Simulation summary

## HfPtCo4 intermetallic [F-43m]
SevenNet-0 (machine-learned potential) results
volume: 13 Å³ per atom

## Au4AgIn [Cmmm]
DFT-PBEsol results
volume: 18 Å³ per atom

## WC-type molybdenum mononitride
PBEsol+DMFT results
largest lasting moment of a d shell in the paramagnet: 0.119 μB
largest instantaneous moment of a d shell: 1.700 μB
mass enhancement of the quasiparticles: 1.112

## tetragonal yttrium dicarbide [I4/mmm]
r²SCAN-L results
formation energy: -0.4 eV per atom
measured: formation enthalpy = -98.01 kJ/mol (High-temperature mass spectrometry of De Maria et al.)

## MoCoNi2 intermetallic [P4/mmm]
PBEsol+DMFT results
largest lasting moment of a d shell in the paramagnet: 0.329 μB
largest instantaneous moment of a d shell: 1.793 μB
mass enhancement of the quasiparticles: 1.365

## ZrTa3AlSn [Aem2], 1 + 1 superlattice
DFT (LDA) results
remark: doubtful: it includes the strain energy of another functional's geometry
formation energy: 0.0 eV per atom

## GaTeSiAs, 2D sheet, parallel-stacked bilayer, Te on top of Si
PBEsol+D3(BJ) results
calculated smallest direct gap: 1.014 eV

## MgCu2SnSe2S2 [P2], 1/1 SL
DFT-PBEsol results
volume: 22 Å³ per atom

## TaWRu4In2 [P-3m1], 3 + 3 superlattice
DFT-PBEsol results
formation energy: -0.1 eV per atom

## Rh2AlGa [Fm-3m], 1 + 1 superlattice
PET-MAD-S 1.6 (machine-learned potential) results
formation energy: -1.0 eV per atom

## TaWS4 (tantalum tungsten sulfide) [R3m], 1/1 SL
rVV10 results
formation energy: -1.0 eV per atom

## HfZrTi2Se2Te6 [Pm], 1/1 SL
rev-vdW-DF2 results
volume: 27 Å³ per atom

## ZrSnS2TeSe [Pm], 2/2 SL
r²SCAN+D3(BJ) results
formation energy: -1.0 eV per atom

## Ba2Ag2BiSb (barium silver bismuth antimonide) [P-3m1], 2/2 SL
DFT-PBEsol results
formation energy: -0.7 eV per atom

## Ti2PSe2, 2D sheet
rVV10 results
formation energy: -1.0 eV per atom

## TlAgS [P4/nmm]
WC results
onset of strong absorption (10 per μm): 1.088 eV
reflectance at 589 nm: 36.85 %
refractive index at 589 nm: 3.652
extinction coefficient at 589 nm: 1.221
refractive index at 193 nm: 1.445
extinction coefficient at 193 nm: 2.114

## Zr2Al intermetallic [Cmcm]
PET-MAD-S 1.6 (machine-learned potential) results
formation energy: -0.3 eV per atom

## MnFeCo2Si2 (manganese iron cobalt silicide) [P21/c], 2/2 SL
PET-OMat-S (machine-learned potential) results
bulk modulus: 170 GPa

## Nb5RuSi2 [P-4m2]
DFT-r2SCAN results
density: 8.138 g/cm³
mean distance to the nearest neighbour: 2.579 Å
lattice constant a: 5.030 Å
lattice constant c: 5.014 Å
mean distance from Si to its 12 nearest neighbours: 2.809 Å

## MgSnSi2O6, 2D sheet, parallel-stacked bilayer, Sn on top of Si
HSE12 results
calculated smallest direct gap: 3.996 eV

## GdZn2Si2 (gadolinium zinc silicide) [I4/mmm]
DFT-r2SCAN results
density of states within about 0.4 eV of the Fermi level: 0.344 states/eV per atom
spin polarisation near the Fermi level: -9.05 %
largest spin moment on one atom: 6.794 μB

## Sr2SiGeO6 [P4/mmm], 1/1 SL
SCAN results
reflectance at 589 nm: 11.64 %
refractive index at 589 nm: 2.036
extinction coefficient at 589 nm: 0.000
refractive index at 193 nm: 2.120
extinction coefficient at 193 nm: 0.107

## In2Ga2N3As [P3m1]
MS2 results
density of states within about 0.4 eV of the Fermi level: 0.076 states/eV per atom

## ordered Mg0.5Zn0.5S [P3m1], 3/3 SL
r²SCAN+rVV10 results
calculated band gap: 3.0 eV